First-principles data

At the r²SCAN level, Y2Sc3O7 (C2/m) shows a bulk modulus B of 185 GPa.
According to r²SCAN, Ti3BN (No. 63) has a bulk modulus B of 211 GPa.
At the r²SCAN level, Ag3Ru4Te8SeCl (Pmn21) shows a bulk modulus B of 86 GPa.
According to GGA-PBEsol, NaCaLaO2F4 (No. 8) has a bulk modulus B of 46 GPa.
According to r²SCAN, Lu3AsSeS (No. 44) has a bulk modulus B of 94 GPa.
At the r²SCAN level, CuSe (F-43m) shows a bulk modulus B of 78 GPa.
At the r²SCAN+rVV10 level, ordered CdSe1.5S0.5 (No. 4) shows a bulk modulus B of 63 GPa.
At the r²SCAN+U level, CoFeVO4 (P41) shows a bulk modulus B of 195 GPa.
At the r²SCAN+rVV10 level, In2TeO5 (No. 2) shows a bulk modulus B of 97 GPa.
At the r²SCAN+rVV10 level, Zr2Ni2InBi intermetallic (No. 122) shows a bulk modulus B of 125 GPa.
According to r²SCAN, the hafnium cobalt copper antimonide Hf3Co2Cu2Sb4 (No. 115) has a bulk modulus B of 118 GPa.
At the r²SCAN level, the magnesium beryllium sulfide Mg2BeS3 (No. 44) shows a bulk modulus B of 69 GPa.
At the r²SCAN+rVV10 level, the titanium niobium telluride TiNbTe3 (No. 8) shows a bulk modulus B of 42 GPa.
At the r²SCAN+rVV10 level, the zirconium nitride ZrN (No. 164) shows a bulk modulus B of 264 GPa. In the lab, ZrN (Fm-3m) shows a bulk modulus of 248 GPa.
At the r²SCAN level, ordered Hf0.5Zr0.5O2 (No. 51) shows a bulk modulus B of 190 GPa.
At the r²SCAN level, Ca2LuO2N (I4/mmm) shows a bulk modulus B of 137 GPa.